Calculated properties

At the DFT (PBEsol) level, tetragonal CsRbSnI6 (P4/nmm) shows a highest zone-centre vibration of the computed cell of 159.0 cm⁻¹ and an energy relative to the F-43m order of -0.402 meV/atom.

At the PET-OMAD-S (machine-learned potential) level, tetragonal PbSnO3 (lead metastannate) (P4mm) shows a volume of 14 Å³ per atom. When PbSnO3 (Fd-3m) is measured, the volume is 15.39 Å³/atom (diffraction).

According to AM05+U, rhombohedral DyAgSe2 (R-3m) (remark: doubtful: the run may have ended in a false, metastable or unconverged electronic or spin state) has a density of states within about 0.2 eV of the Fermi level of 1.421 states/eV per atom, a mean Fermi velocity of 1.247 10⁵ m/s, a spin polarisation near the Fermi level of -73.06 % and a largest spin moment on one atom of 4.594 μB.

According to r2SCAN meta-GGA, tetragonal Ta2Ni3 (P4/nmm) (+0.5% biaxial strain in the (001) plane) has a theoretical band gap of 0.0 eV.